* cooperite (PtS), uniaxial [100] strain of -1%: PBEsol0+SOC volume 18.1 A^3/atom [experiment: unstrained PtS (P42/mmc): volume 18.36 Å³/atom (diffraction)]
* NbAu5 [Cmmm]: MACE-MPA-0 (machine-learned potential) (remark: doubtful: it relaxed to a cell whose proportions differ from the given one's by over 8%) volume 18.1 A^3/atom
* fluorite CeO2: PBEsol volume 13.1 A^3/atom [experiment: volume 13.19 Å³/atom (295 K, diffraction)]
* In2Al3AsBi4 [R3m]: PBEsol volume 32.3 A^3/atom
* Ga3AsSb2 [P3m1], at 8 GPa: HSE06 volume 24.2 A^3/atom
* Y2Co3Al [R-3m]: vdW-DF-cx volume 15.5 A^3/atom
* V2Si [I4/mcm]: PBEsol volume 12.9 A^3/atom
* Nb4GaSi [I422]: MACE-MPA-0 (machine-learned potential) volume 16.8 A^3/atom